First-principles data

* Ru6NbTa5 in C2/m, monoclinic: r2SCAN meta-GGA mean atomic volume 15.8 A^3/atom
* V2Ta5C6Si in R3m, rhombohedral: DFT (PBEsol) mean atomic volume 11.2 A^3/atom
* rock-salt ZnO in Fm-3m: PBE+D3(BJ) mean atomic volume 9.9 A^3/atom [measured: ZnO (P63mc): volume 11.90 Å³/atom (293 K, diffraction)]
* SrBaO2 in R-3m, rhombohedral, biaxial ε_∥ = -4.5%, (0001) plane: PBEsol+D3(BJ) mean atomic volume 17.2 A^3/atom
* L12 Pt3Al: DFT (PBEsol) mean atomic volume 14.5 A^3/atom
* Ge2SSe in R-3m, rhombohedral: PET-OMat-S (machine-learned potential) mean atomic volume 21.4 A^3/atom
* GaPtCu6 in P4/mmm, tetragonal, biaxial ε_∥ = -2%, (110) plane: MACE-MPA-0 (machine-learned potential) mean atomic volume 12.6 A^3/atom
* CdO in Fm-3m, cubic: revPBE+D3(BJ) mean atomic volume 13.3 A^3/atom [measured: volume 12.94 Å³/atom (diffraction)]
* Co2Ru in Amm2, orthorhombic: PET-OMat-S (machine-learned potential) mean atomic volume 11.8 A^3/atom
* Co2YGe2 in I4/mmm, tetragonal: DFT (PBEsol) mean atomic volume 15.3 A^3/atom
* Ti2LaNaO6 in I-42m, tetragonal: r2SCAN meta-GGA mean atomic volume 11.5 A^3/atom
* GaNaTe2 in I4/mcm, tetragonal, under an applied pressure of 1 GPa: PBE+D3(BJ) mean atomic volume 26.4 A^3/atom
* NiMnF4 in Cmmm, orthorhombic: DFT (PBEsol) (remark: not the ground state) mean atomic volume 11.9 A^3/atom
* B1 NbC: DFT (PBE) mean atomic volume 11.2 A^3/atom [measured: volume 11.16 Å³/atom (diffraction)]
* zinc-blende SiSn: GFN1-xTB (tight binding) mean atomic volume 27.4 A^3/atom
* YScIn2N4 in Pmmm, +3% uniaxial strain along [001]: DFT (PBE) mean atomic volume 13.6 A^3/atom